Calculated properties

We ran LAK on BaCaFe2O6 in P4/mmm and found that its density of states within about 0.2 eV of the Fermi energy is 0.109 states/eV per atom, its spin polarization P close to the Fermi level is 87.62 % and its maximum site-projected spin moment is 3.551 μB. We ran PET-OMat-S (machine-learned potential) on Co3NiSi8 in I4/mmm (-1% biaxial strain in the (001) plane) and found that its average volume per atom is 12.8 Å³ per atom. We ran r²SCAN+rVV10 on HfMoSi in F-43m (remark: doubtful: it includes the strain energy of another functional's geometry) and found that its E_form is 0.42 eV/atom. When SrPbFe4O6 in Cmmm is calculated with DFT-PBE (remark: doubtful), the maximum site-projected spin moment is 2.858 μB. We ran DFT (LDA) on ScAlN2 in P-6m2 (+1.5% shear strain between [1-100] and [0001]) and found that its lowest Γ-point phonon frequency excluding acoustic modes (imaginary reported as negative) is -49.36 cm⁻¹ and its average ε_∞ is 6.264. When TaN in P63mc is calculated with DFT-PBE (remark: doubtful: it includes the strain energy of another functional's geometry), the E_form is -0.95 eV/atom. In the lab, TaN (hexagonal) shows a formation enthalpy of -251 kJ/mol, or -1.3 eV/atom (298 K). We ran DFT-PBE on InGa2P3 in P3m1 (-3.6% biaxial strain in the (11-20) plane) and found that its average volume per atom is 21.6 Å³ per atom. When rock-salt SrTe in Fm-3m is calculated with GW (G₀W₀@PBE), the computed energy gap is 2.73 eV. Measurements on it find a smallest direct gap of 3.6 eV (optical spectroscopy). We ran SevenNet-l3i5+D3(BJ) (machine-learned potential) on In3GaAl2Sb6 in Cm (-1.2% uniaxial strain along [100]) and found that its average volume per atom is 31.6 Å³ per atom. We ran MACE-MPA-0 (machine-learned potential) on CdSn5Se6 in Cmm2 (remark: doubtful: it includes the strain energy of another functional's geometry) and found that its E_form is -0.32 eV/atom. We ran DFT-PBE on In3GaTe2Se2 in F222 and found that its lattice parameter along the a axis is 7.032 Å, its unit-cell parameter b is 11.65 Å, its cell parameter along the c axis is 11.76 Å, its ρ_calc is 5.702 g cm⁻³, its avg. NN distance r_NN is 2.907 Å and its min. Te–1NN distance is 2.839 Å. When TaReSe4 in P-6m2 is calculated with PBE+D3(BJ), the ρ_calc is 9.306 g cm⁻³, the avg. NN distance r_NN is 2.553 Å, the lattice parameter along the a axis is 3.387 Å, the cell parameter along the c axis is 12.27 Å and the mean bond length between the Ta site and its 6 nearest neighbours is 2.586 Å.